Computed values

- Ti₅NbC₂N₄ (P3m1, #156), neutral nitrogen vacancy (site 1 of 4), 48-atom cell: r²SCAN average outward relaxation of the first-neighbor shell around the defect 0.008 Å, maximum change in position of a host atom 0.056 Å
- PtNi₂ (C2/m, #12): LDA density of electronic states g(E) within roughly 0.2 eV on either side of the Fermi level 1.663 states/eV per atom, spin polarisation near the Fermi level -61.67 %, highest spin moment of any atom 0.675 μB
- MgPt2Al (I4/mmm), neutral Pt vacancy, 32-atom cell: r²SCAN average outward relaxation of the first-neighbor shell around the defect -0.029 Å, maximum change in position of a host atom 0.136 Å
- BaMnCoP₂ (I4̄m2, #119): r²SCAN density of electronic states g(E) within roughly 0.4 eV on either side of the Fermi level 0.580 states/eV per atom, isotropic shear modulus μ (Hill approximation) 59.16 GPa, aggregate Young's modulus Y (VRH) 147.1 GPa, C11 199.4 GPa, C12 59.90 GPa, C13 60.86 GPa
- TaNb₂C₂ (R3̄m, #166), vanadium incorporated on the niobium sublattice, 1 in 14: MACE-MPA-0 (machine-learned potential) energy of substitution 0.12 eV
- AgSbTe₂ (Fd3̄m, #227), (110) surface plane, 6.0 Å film: HSE06 EA 3.72 eV
- NiCu₇Zn₄ (P1̄, #2), neutral zinc vacancy (site 2 of 2), 24-atom cell: HSE12s density of electronic states g(E) within roughly 0.4 eV on either side of the Fermi level 0.244 states/eV per atom
- SrNi₂ZnF₈ (Cmmm, #65), (010) surface plane, 10.5 Å film: PBEsol+DMFT largest long-lived d-shell local moment in the paramagnetic state 1.940 μB, highest instantaneous on-site magnetic moment of the d electrons 1.956 μB
- B2 PdAl (Pm-3m), Pt substituting for Al, 6.25% Pt: r²SCAN a 3.056 Å, average nearest-neighbor distance at the 8-coordinate dopant site 2.804 Å, relative change in volume per atom 0.423 %
- ZrNb₃C₂N₂ (P4/mmm, #123), (110) surface plane, 6.7 Å film: r²SCAN (remark: doubtful) density of electronic states g(E) within roughly 0.2 eV on either side of the Fermi level 0.375 states/eV per atom
- BiSb₅Se₉ (Cm, #8): rev-vdW-DF2 energy relative to the composition-weighted average of Bi₂Se₃ and Sb₂Se₃ in their R3̄m forms 0.461 meV/atom
- YSc₂Pd₄In (R3̄m, #166): HSE06 calculated Eg 0.00 eV
- HfPdAgAl (F4̄3m, #216), tin incorporated on the aluminum sublattice, 1 in 8: vdW-DF2 (remark: doubtful: it includes the strain energy of another functional's geometry) energy of substitution 0.93 eV
- Sr₂CoWO₆ (P2₁/c, #14): PBEsol density of electronic states g(E) within roughly 0.4 eV on either side of the Fermi level 0.339 states/eV per atom, spin polarisation near the Fermi level -87.14 %, highest spin moment of any atom 2.562 μB [observed: ordered moment = 2.35 μB (powder, for Co, 4 K, neutron diffraction)]
- L12 ZrPt₃, (111) surface plane, 6.9 Å film: r²SCAN density of electronic states g(E) within roughly 0.2 eV on either side of the Fermi level 0.620 states/eV per atom
- Ti₃Si₂ (P4/mbm, #127), tungsten incorporated on the titanium sublattice (4-fold site), 1 in 18: r²SCAN density of electronic states g(E) within roughly 0.4 eV on either side of the Fermi level 0.657 states/eV per atom
- Mg₃Y₃PdCuGa (P6̄, #174): vdW-DF-cx (remark: doubtful: it includes the strain energy of another functional's geometry) formation enthalpy -0.47 eV atom⁻¹
- YPt₂Al₃ (P6/mmm, #191), cadmium incorporated on the aluminum sublattice, 1 in 18: HISS density of electronic states g(E) within roughly 0.4 eV on either side of the Fermi level 0.297 states/eV per atom
- Bi₃Sb₃Se₄S₂Te₃ (P1, #1): r2SCAN+D3(BJ) volume 29.3 Å³/atom
- ThSi2-type YSi2 (I41/amd), Zr substituting for Y, 1 in 10: PBEsol density of electronic states g(E) within roughly 0.4 eV on either side of the Fermi level 0.424 states/eV per atom
- Ni₆CuIn₅ (P6̄m2, #187), palladium incorporated on the nickel sublattice, 1 in 18: BEEF-vdW (remark: doubtful: it includes the strain energy of another functional's geometry) energy of substitution -0.39 eV
- TaPd₂Cu (P4/mmm, #123), (110) surface plane, 4.0 Å film: PBEsol E_vac − EF 4.62 eV
- Ga₄Al₃P₇ (Imm2, #44), tin incorporated on the gallium sublattice (site 1 of 2), 1 in 8: MACE-MPA-0 (machine-learned potential) energy of substitution 1.05 eV
- Pd₅Sn (C2/m, #12): HSE06 calculated Eg 0.00 eV
- CaAl₂S₂Se₂ (Cccm, #66), neutral native aluminum interstitial, 56-atom cell: GW (G₀W₀@r2SCAN) calculated largest gap near EF 2.127 eV, calculated electronic gap between occupied and empty levels 1.865 eV
- Sr2LaRh (Cm), neutral Rh interstitial, 36-atom cell: HSE06 density of electronic states g(E) within roughly 0.4 eV on either side of the Fermi level 0.614 states/eV per atom
- trirutile-type NiTa₂O₆, hafnium incorporated on the nickel sublattice, 1 in 4: r²SCAN (remark: doubtful: two programs disagree under PBEsol) calculated electronic gap between occupied and empty levels 0.000 eV
- pyrite PtN₂, (001) surface plane, 7.2 Å film: PET-MAD-S 1.6 (machine-learned potential) E_surf -0.18 J m⁻²
- Hf2Ti3CN4 (I4mm), P substituting for N (site 2 of 4), 1 in 20: r2SCAN+D3(BJ) energy of substitution 4.52 eV
- ZrNbMn2 (Fm-3m), Ta substituting for Nb, 1 in 8: r²SCAN (remark: doubtful) total magnetic moment per cell 4.395 μB
- LuAlSi (Cmcm, #63), (100) surface plane, 7.9 Å film: HSE06 calculated Eg 0.00 eV
- AgIn₅ (P4/mmm, #123), (110) surface plane, 6.9 Å film: HSE06 (remark: doubtful) density of electronic states g(E) within roughly 0.2 eV on either side of the Fermi level 0.265 states/eV per atom